With DFT-PBEsol, we obtain for GaN a lattice parameter a of 3.183 Å, a unit-cell parameter c of 5.185 Å, a D_calc of 6.114 g/cm³, an average nearest-neighbor distance of 1.946 Å, a minimum distance from N to its nearest neighbors of 1.946 Å and a longest center-to-vertex distance in the N coordination polyhedron of 1.953 Å. In experiments on it, a = 3.189, c = 5.185 Å (300 K) and the density is 6.095 g/cm³.
With DFT-PBE, we obtain for rhombohedral perovskite CsGeCl3 (ε_biax = +0.75% in the (0001) plane) a lattice parameter a of 7.798 Å, a unit-cell parameter c of 9.653 Å, a D_calc of 3.057 g/cm³, an average nearest-neighbor distance of 2.707 Å, a minimum distance from Cs to its nearest neighbors of 3.906 Å and a longest center-to-vertex distance in the Cs coordination polyhedron of 3.966 Å. Experiment gives unstrained CsGeCl3 (hexagonal) a density of 3.15 g/cm³ (298 K).
Calculations on monoclinic HfTi3Si4 in Pm (ε_biax = -1.5% in the (001) plane) with DFT-r2SCAN yield a lattice parameter a of 4.984 Å, a cell length b of 3.612 Å, a unit-cell parameter c of 6.701 Å, a D_calc of 5.981 g/cm³, an average nearest-neighbor distance of 2.478 Å and a minimum distance from Ti to its nearest neighbors of 2.546 Å.
Calculations on cubic Cr3Re2B in P4_132 with DFT-PBE yield a lattice parameter a of 6.613 Å.
With DFT-PBE, we obtain for cubic Ba3WS6 in Fm-3m (P = 3 GPa) a lattice parameter a of 10.35 Å, a D_calc of 4.716 g/cm³, an average nearest-neighbor distance of 2.662 Å, a minimum distance from W to its nearest neighbors of 2.350 Å, a longest center-to-vertex distance in the W coordination polyhedron of 2.350 Å and a volumetric strain of -5.311 %.
Calculations on trigonal Bi3Te2S in P-3m1 (ε_biax = -2.4% in the (0001) plane) with PBE+D3(BJ) yield a lattice parameter a of 4.217 Å, a unit-cell parameter c of 23.86 Å, a D_calc of 8.262 g/cm³, an average nearest-neighbor distance of 2.973 Å, a minimum distance from Bi to its nearest neighbors of 2.758 Å and a longest center-to-vertex distance in the Bi coordination polyhedron of 3.201 Å. Experiment gives unstrained Bi3Te2S (sulphotsumoite, P-3m1) a = 4.316, c = 23.43 Å and a density of 8.03 g/cm³ (from X-ray cell).
With DFT-PBEsol, we obtain for an ultrathin sheet of TaWS3Se (in-plane uniaxial ε = +1%, ⊥ shortest lattice translation) a lattice parameter a of 3.254 Å, a cell length b of 5.715 Å, an average nearest-neighbor distance of 2.440 Å, a thickness t measured between outermost atomic centres of 3.257 Å, a minimum distance from W to its nearest neighbors of 2.413 Å and a longest center-to-vertex distance in the W coordination polyhedron of 2.551 Å.
Calculations on tetragonal LiZn4PBi2 in P4/mmm with DFT-PBEsol yield a lattice parameter a of 4.274 Å, a unit-cell parameter c of 11.60 Å, a D_calc of 5.622 g/cm³, an average nearest-neighbor distance of 2.613 Å, a minimum distance from Zn to its nearest neighbors of 2.552 Å and a longest center-to-vertex distance in the Zn coordination polyhedron of 3.022 Å.
Calculations on monoclinic CdSn2GeO4 in Cm (P = 4.5 GPa) with rev-vdW-DF2 yield a lattice parameter a of 4.760 Å, a cell length b of 4.590 Å, a unit-cell parameter c of 10.92 Å, a D_calc of 6.846 g/cm³, an average nearest-neighbor distance of 2.115 Å and a minimum distance from Cd to its nearest neighbors of 2.231 Å.
With DFT-r2SCAN, we obtain for zinc blende BN (P = 4.5 GPa) a lattice parameter a of 3.596 Å, a D_calc of 3.544 g/cm³, an average nearest-neighbor distance of 1.557 Å, a minimum distance from B to its nearest neighbors of 1.557 Å, a longest center-to-vertex distance in the B coordination polyhedron of 1.557 Å and a volumetric strain of -1.119 %. As measured, BN (cubic, F-43m) at ambient pressure has a density of 3.5 g/cm³ (approximate). As measured, BN (zinc blende, F-43m) has a = 3.615 Å (high-pressure form).
Calculations on orthorhombic Sr2PbO4 in Pbam (uniaxial strain ε = -1.5% along [100]) with DFT-PBEsol yield a lattice parameter a of 6.058 Å, a cell length b of 10.17 Å, a unit-cell parameter c of 3.513 Å, a D_calc of 6.853 g/cm³, an average nearest-neighbor distance of 2.275 Å and a minimum distance from Pb to its nearest neighbors of 2.129 Å. As measured, Sr2PbO4 (orthorhombic Pbam) has a = 6.159, b = 10.078, c = 3.502 Å (single crystal, single-crystal X-ray diffraction, on the paper's own axes).
With PBE+U, we obtain for TlCrMn2O6 in P21/c a lattice parameter a of 5.553 Å, a cell length b of 5.470 Å, a unit-cell parameter c of 9.296 Å and a β (conventional cell) of 118.5 °.
Calculations on rhombohedral GaAlO3 in R3c with DFT-PBEsol yield a lattice parameter a of 4.888 Å, a unit-cell parameter c of 13.20 Å, a D_calc of 5.280 g/cm³, an average nearest-neighbor distance of 1.885 Å, a minimum distance from Ga to its nearest neighbors of 1.916 Å and a longest center-to-vertex distance in the Ga coordination polyhedron of 2.090 Å.
Calculations on rhombohedral RuCo3GeSi3 in R3 (ε_biax = -1.5% in the (0001) plane) with DFT-PBEsol yield a lattice parameter a of 6.258 Å, a unit-cell parameter c of 8.033 Å, a D_calc of 7.949 g/cm³, an average nearest-neighbor distance of 2.319 Å, a minimum distance from Si to its nearest neighbors of 2.306 Å and a longest center-to-vertex distance in the Si coordination polyhedron of 2.883 Å.
With DFT-PBEsol, we obtain for tetragonal YScInN3 in I4mm a lattice parameter a of 3.308 Å, a unit-cell parameter c of 14.01 Å, a D_calc of 6.296 g/cm³ and an average nearest-neighbor distance of 2.257 Å.
Calculations on tetragonal PbSnO2 in P4/nmm (ε_biax = +1.6% in the (001) plane) with PBE+D3(BJ) yield a lattice parameter a of 3.994 Å, a unit-cell parameter c of 9.661 Å, a D_calc of 7.711 g/cm³, an average nearest-neighbor distance of 2.308 Å, a minimum distance from Pb to its nearest neighbors of 2.332 Å and a longest center-to-vertex distance in the Pb coordination polyhedron of 2.332 Å.